According to HSE06@PBE, GaInN2 (100) (Pmn21, no. 31) (thickness t = 10.2 Å) has a calculated minimum direct energy gap of 1.676 eV. Experiment gives In0.5Ga0.5N (alloy, wurtzite, P63mc) a band gap of 1.75 eV (film, 295 K, optical absorption).

At the PBE level, HfO2 (Pca21) shows an a of 5.294 Å, a b of 5.069 Å and a unit-cell edge length c of 5.101 Å.

At the r2SCAN level, a neutral V_{Ge} center (site 7 of 10) in SnGe10Si (Pm, no. 6) (relative to the pure elements, supercell of 24 atoms) (remark: doubtful: it includes the strain energy of another functional's geometry) shows an E_f of 1.93 eV.

At the PBEsol level, Fe3CoF8 (Cmmm) (remark: doubtful: the moment doesn't fit the electron count, so bands are partly filled on this k-mesh) shows a highest spin moment of any atom of 3.646 μ_B.

At the r2SCAN level, B2 IrLu (remark: doubtful) shows an electronic density of states near the Fermi level (within about 0.4 eV) of 0.278 states/eV per atom.

At the PBEsol level, a Pt_{Rh} center in B2 RhAl (doped with 6.25% platinum) shows an a of 2.978 Å, an avg. dopant–NN distance (8 neighbors) of 2.610 Å and a relative change in volume per atom of 0.577 %.

At the PET-OMat-S (machine-learned potential) level, ZnCdSeTe (11-20) (P3m1, no. 156) (thickness t = 6.5 Å) shows a specific surface energy of 0.13 J/m^2.

At the r2SCAN level, a nanosheet of Sn4Se3S5 (Cm, no. 8) (N = 2 layers) (remark: doubtful) shows an EA of 5.36 eV.

According to PBEsol, a neutral V_{N} center (next to 2 Sc and 4 Y) in Sc3Y2N5 (C2/m, no. 12) (calculated in a cell of 30 atoms) has a calculated largest E_g near the Fermi energy of 0.308 eV and a calculated HOMO-LUMO gap of 0.000 eV.

At the PBEsol level, orthorhombic osmium diboride (Pmmn, no. 59) shows an electronic density of states near the Fermi level (within about 0.4 eV) of 0.220 states/eV per atom.

According to PBE, Si5Ge3 (P-43m) has a volume of 21.5 A^3/atom.

According to SevenNet-0 (machine-learned potential), Al2CS (11-20) (R3m, no. 160) (thickness t = 6.9 Å) has a specific surface energy of 0.92 J/m^2.

According to rev-vdW-DF2, tetragonal zirconium trialuminide has an electronic density of states near the Fermi level (within about 0.4 eV) of 0.266 states/eV per atom.

According to RPBE, Ti2GeSi3 (C2, no. 5) has an electronic density of states near the Fermi level (within about 0.2 eV) of 0.357 states/eV per atom.

According to PBE, the (11-20) surface of LuScSbBi (R3m) (6.4 Å film) has a nearest-neighbor distance averaged over all atoms of 2.943 Å, a separation of the film's two opposite outermost atomic planes of 4.769 Å and a smallest interatomic separation of 2.851 Å.

At the r2SCAN level, fluorite-type platinum dialuminide (Fm-3m, no. 225) shows a volume of 17.1 A^3/atom. As measured, it has a volume of 17.20 Å³/atom (diffraction).

According to r2SCAN, a Nb_{Ti} center (3-fold site) in Al2W3Ti3C4 (P-3m1, no. 164) (1/12 substitution) (remark: doubtful: it includes the strain energy of another functional's geometry) has a substitutional energy of 0.98 eV.

According to PBE, MoWSi4 (100) (C2/m, no. 12) (thickness t = 15.7 Å) (remark: doubtful: it includes the strain energy of another functional's geometry) has a specific surface energy of 2.43 J/m^2.

At the PBE level, the (100) surface of Mg3Zn2O5 (C2/m) (8.7 Å film) shows an EA of 4.12 eV.

According to PBE, BiAuAgK4Sb (Cm, no. 8) has a calculated bandgap energy of 1.05 eV.

At the ADP (force field) level, CuTa (11-20) (R-3m, no. 166) (thickness t = 9.7 Å) shows a specific surface energy of 2.22 J/m^2.

At the PBEsol level, a neutral V_{Ni} center in Ni2Pt (Immm, no. 71) (calculated in a cell of 27 atoms) shows an average outward displacement of the defect's nearest neighbors of -0.018 Å and a maximum host-atom displacement of 0.071 Å.

At the PBEsol level, a Ca_{Ba} center in AlBaSi (P-6m2, no. 187) (1/8 substitution) shows a substitutional energy of 0.23 eV.

According to HSE06@PBE, a N_{O} center (site 3 of 3) in silica (Ima2, no. 46) (doped with 4.17% nitrogen) has a calculated largest E_g near the Fermi energy of 3.549 eV, a calculated HOMO-LUMO gap of 2.807 eV, a M_tot per cell of 1 μ_B and a highest spin moment of any atom of 0.279 μ_B. As measured, undoped SiO2 (phase not stated) has a band gap of 9.0 eV (300 K).